Computed values

Within r2SCAN meta-GGA, CuSe (F-43m) is found to have a theoretical density of 5.88 g cm⁻³, a signed distance to the hull of all other phases (positive above) of 15 meV atom⁻¹, a cohesion energy of 3.40 eV/atom and a D(EF) of 0.81 per eV per atom. In experiments on CuSe (P63/mmc), the cohesive energy is 603 kJ/mol (heats of formation). In experiments on CuSe (klockmannite, P63/mmc), the density is 5.99 g/cm³ (natural mineral).
Within r2SCAN meta-GGA, SrAl₂O(BO₃)₂ (R3̄c, rhombohedral) is found to have a V/N of 13.9 Å³ per atom. In experiments on it, the volume is 13.76 Å³/atom (diffraction).
Mn₃CoNi₂ (P3̄m1, trigonal) was studied in r2SCAN meta-GGA, where its V/N equals 12.1 Å³ per atom.
Within HSE06 hybrid DFT, As₂S₃ (C2, monoclinic) is found to have a calculated minimum direct energy gap of 2.23 eV. In the lab, As2S3 (phase not stated) shows a smallest direct gap of 2.9 eV (single crystal, 10 K, strong direct-transition edge, optical absorption).
Hg₆CdAs₄Br₆ (Pa3̄, cubic) was studied in r2SCAN+rVV10, where its V/N equals 28.1 Å³ per atom.
Al2CrTi2O8 (Pc) was studied in r2SCAN+U, where its formation energy from the elements equals -3.08 eV/atom.
NbVTe₂Cl₆O₂F₈ (Cm, monoclinic) was studied in HSE06 hybrid DFT, where its calculated Eg^SOC equals 4.13 eV.
Sn₃GeO₄ (P4mm, tetragonal) was studied in r2SCAN meta-GGA, where its calculated energy gap equals 0.61 eV.
Within r2SCAN+rVV10, Cs₂Zn₃SiTe₆ (C2/c, monoclinic) is found to have a V/N of 35.0 Å³ per atom.
Mg₂PdAgSnSb (Pmm2, orthorhombic) was studied in r2SCAN+rVV10, where its plasma energy (minimum over polarisation directions) equals 5.20 eV, its ratio of the two largest principal plasma energies (smaller/larger) equals 0.99, its solar-weighted absorptance of a planar surface equals 38 %, its visible light transmittance of a film 10 nm thick equals 71 %, its localized surface plasmon resonance quality factor −ε1/ε2 at 633 nm equals 0.92 and its spectral reflectance at 633 nm equals 51 %.
Within r2SCAN meta-GGA, α-B₂O₃ (P3₁21, trigonal) is found to have a lattice thermal conductivity along the most conductive direction at room temperature (BTE, r2SCAN) of 10.98 W/mK.
Within r2SCAN meta-GGA, Sc₄Zr₃O₁₂ (P1̄, triclinic) is found to have a theoretical density of 4.81 g cm⁻³, a signed distance to the hull of all other phases (positive above) of 20 meV atom⁻¹ and a cohesion energy of 7.32 eV/atom.
NaMgPO₄ (P6₃, hexagonal) was studied in DFT (PBEsol), where its theoretical density equals 2.57 g cm⁻³.
chalcopyrite-type CuInTe₂ was studied in HSE06+D3, where its formation energy from the elements equals -0.33 eV/atom. When it is measured, the formation enthalpy is -107.1 kJ/mol.
Within r2SCAN meta-GGA, Pd₆ZrO₈ (Fm3̄m, cubic) is found to have a theoretical density of 6.61 g cm⁻³, a signed distance to the hull of all other phases (positive above) of 44 meV atom⁻¹ and a cohesion energy of 4.71 eV/atom.
LiFe₂Rh₃O₈ (P4₃32, cubic) (temperature: 300, grain: 50) was studied in Boltzmann equation in PET-OMat, on a structure that the potential relaxed and DFT didn't, where its direction-averaged κL for 50 nm grains at room temperature from the phonon BTE with an MLIP equals 4.34 W/mK.
BaSr₂Ca₂Ge₂N₆ (C2/m, monoclinic) was studied in r2SCAN meta-GGA, where its modulus of rigidity equals 43 GPa and its modulus of elasticity in tension equals 110 GPa.
Within r2SCAN meta-GGA, Hf₂Al₅Si (P4̄m2, tetragonal) is found to have a smallest unscreened plasma frequency for any polarisation direction of 2.87 eV, a maximum directional plasma frequency ωp,max of 3.75 eV, a ħω_p,a of 3.75 eV, an ωp,b of 3.75 eV, a plasma frequency ωp along c of 2.87 eV and a vF (rms) of 6.72 10⁵ m/s.
Within r2SCAN meta-GGA, trirutile Bi₂MgO₆ (temperature: 300, grain: 50) is found to have a lattice thermal conductivity along the c axis at room temperature (BTE, r2SCAN) of 13.46 W/mK and a fraction of bulk lattice thermal conductivity retained at a grain size of 50 nm at room temperature (r2SCAN) of 43 %.
Fe₃Ag₃Zn₂ (P4/mmm, tetragonal) was studied in r2SCAN meta-GGA, where its B0 equals 120 GPa.
HfW₂₄O₅₀ (P3, trigonal) was studied in r2SCAN+U, where its theoretical density equals 10.90 g cm⁻³.
Within r2SCAN+rVV10, the (112) face of ZrNiAl₂ (Cmcm, orthorhombic) (non-spin-polarized) is found to have a workfunction of 4.43 eV.
Within r2SCAN meta-GGA, the (111) surface of HfTiO4 (P2/c) is found to have a surface energy σ of 1.26 J/m^2.
Within DFT (PBEsol), TaNi₂B₂ (I4/mmm, tetragonal) is found to have a V/N of 9.5 Å³ per atom.